First-principles data

Formula; Symmetry; Case; Theory; Remark; Result; lab value
SrLa₂Ru; P-3m1; -; r2SCAN; -; "magnitude of e²qQ/h at the La site 25.8 MHz; La NQR frequency ν_NQR (highest line) 5.52 MHz; Vzz(Ru) -3.90 ×10²¹ V/m²; (Vxx − Vyy)/Vzz at the Ru site 0.00; magnitude of e²qQ/h at the Ru site 43.4 MHz; Ru NQR frequency ν_NQR (highest line) 13.0 MHz"; -
MgAu₂F₈; P2₁/c; -; r2SCAN; -; "magnitude of e²qQ/h at the Au site 340 MHz; Au NQR frequency ν_NQR (highest line) 170 MHz"; -
Ba₂IrPtGe; P4/nmm; 193Ir Mössbauer spectroscopy; r2SCAN; -; "iridium quadrupole splitting Δ 0.17 mm/s; Vzz(Ir) 1.09 ×10²¹ V/m²; (Vxx − Vyy)/Vzz at the Ir site 0.00"; -
Al₄SbAs₃; P-43m; Asᵢ defect, in the growth that favours it most; r2SCAN+rVV10 with HSE06 band edges; further charges may be stable; "defect formation energy at the valence band maximum (q = +3) 2.58 eV; defect formation energy at the valence band maximum (q = +2) 3.09 eV"; -
Li7NbO6; R3; Cl on O's site, site 9b at 0.05 0.35 0.93; r2SCAN with HSE06 band edges; "further charges may be stable; The perfect crystal gains by a distortion that a defect or a carrier set off in another calculation, so it is probably unstable at 0 K, and these numbers are for the undistorted form"; classical hole capture barrier (q = 0) 3.04 eV; -
Bi₂Se₂S; Pnma; -; r2SCAN+rVV10 and r2SCAN; -; h⁺ polaron eff. mass 1.0 m0; -
TiVIr₂; P4/mmm; -; r2SCAN; -; "Vzz(Ir) 16.8 ×10²¹ V/m²; (Vxx − Vyy)/Vzz at the Ir site 0.17; magnitude of e²qQ/h at the Ir site 331 MHz; Ir NQR frequency ν_NQR (highest line) 166 MHz"; -
La₅Au₂O₂; Fmmm; 197Au Mössbauer spectroscopy; r2SCAN+rVV10; -; "gold quadrupole splitting Δ 2.97 mm/s; Vzz(Au) 27.9 ×10²¹ V/m²; (Vxx − Vyy)/Vzz at the Au site 0.12"; -
monolayer BiITe stacked on monolayer In2Se3-tet; -; -; HSE06 with a spin-orbit shift; -; "theoretical energy gap of In₂Se₃-tet 1.504 eV; theoretical energy gap of BiITe 0.974 eV"; -
Ba2Hf3O8; C2/m; V on Hf's site, site 4h at 0 0.26 0.5; r2SCAN with HSE06 band edges; -; luminescence band width at 300 K for capture of a hole by the defect with charge 0 0.74 eV; -
Ag₂HgSiSe₂S₂; Fmm2; -; r2SCAN; -; (Vxx − Vyy)/Vzz at the Si site 0.67; -
AgGe₂As₃; Cc; -; r2SCAN; -; "root mean square displacement (RMSD) of As along the crystallographic a axis at 298 K 0.101 Å; root mean square displacement (RMSD) of As along the crystallographic b axis at 298 K 0.101 Å; rms displacement of As along c at 298 K 0.106 Å"; -
Ni₃MnS₄; P-43m; -; r2SCAN; -; "second-order elastic constant C11 107 GPa; second-order elastic constant C12 18.0 GPa"; -
beta-trisilicon tetranitride; -; Y_Si defect, in the growth that favours it most; r2SCAN with HSE06 band edges; -; "defect formation energy at the valence band maximum (q = 0) 5.15 eV; defect formation energy at the valence band maximum (q = -1) 6.13 eV"; -
Tl₂Ce₂PaS₆; C2/m; -; r2SCAN+rVV10 shifted to the HSE06 gap; -; "refractive index approximately perpendicular to (001) at a wavelength of 589 nm 2.40; real part of the refractive index at 589 nm with the electric field 7° off the a axis 2.69; RI at 589 nm (along b) 2.71"; -
zinc-blende gallium monoarsenide; -; Sb_Ga defect; HSE06; -; luminescence band width at 300 K for capture of a hole by the defect with charge +1 0.29 eV; -
Zr₄ZnGa; I422; -; r2SCAN; -; interstitial electron count per f.u. 0.10; -
Zr6O11; Pmm2; -; r2SCAN + spin-orbit coupling; The undoped crystal's own electrons and holes change the coefficient by 10 μV/K or more up to 10¹⁸ per cm³ at 600 K and up to 10¹⁹ at 900 K, and the second set's often at heavier doping and lower temperature too. Those values hang on the gap, and on giving electrons and holes the same relaxation time. r2SCAN usually makes a gap too narrow. HSE06 gives these bands a gap of 1.15 eV; undoped electrical conductivity over relaxation time along the c axis at 300 K 2.3e-09 ×10¹⁸ per Ω m s; -
Cu3Au-type ScPt₃; -; -; PBE0; -; ΔHf -1.2 eV/atom; formation enthalpy -380 kJ/mol
CsHg2S2Cl; Pmmn; -; r2SCAN+rVV10; -; "Vzz(Hg) -70.6 ×10²¹ V/m²; (Vxx − Vyy)/Vzz at the Hg site 0.22"; -
La₄SnSi₃; Cm; -; r2SCAN; -; average volume per atom 27 Å³ per atom; -
La₂Fe₂B₂C; C2/m; -; r2SCAN + spin-orbit coupling; -; "magnetocrystalline anisotropy constant 0.026 MJ/m³; E_MCA 0.0088 meV per magnetic atom"; -
Ag₂PbAuCl₆; P-1; -; r2SCAN+rVV10; -; "Vzz(Au) 3.75 ×10²¹ V/m²; (Vxx − Vyy)/Vzz at the Au site 1"; -
L12 CrPt₃; -; -; r2SCAN0; -; ΔHf -0.4 eV/atom; -